formula; space group; experimental value; theory; volume [Å³/atom]
In2GaAlN4; P3m1; -; PBE; 13.5
NiIn2; I4/mcm; -; r²SCAN; 18.5
rock-salt ScN; Fm-3m; volume = 11.39 Å³/atom (diffraction); LDA; 10.9
ScInO3; Pna21; -; r²SCAN; 11.9
V3Ga; Cmmm; -; MACE-MPA-0 (machine-learned potential); 13.7
MgGaN; P4/nmm; -; PBEsol; 12.5
ordered Pb2Si0.5Ge0.5; P4/mmm; -; SevenNet-0 (machine-learned potential); 30.6
orthorhombic Mo2C; -; -; PET-OMAD-S (machine-learned potential); 12.2
RhCoAl2; P4/mmm; -; PBE; 12.6
beta-tin-type InSb; I-4m2; InSb (F-43m): volume = 33.85 Å³/atom (diffraction); LDA; 26.5
ordered Zr0.5Ti0.5Si2; Amm2; -; PBEsol; 15.2
ordered Si0.5Ge0.25Sn0.25; P3m1; -; SevenNet-l3i5 (machine-learned potential); 24.7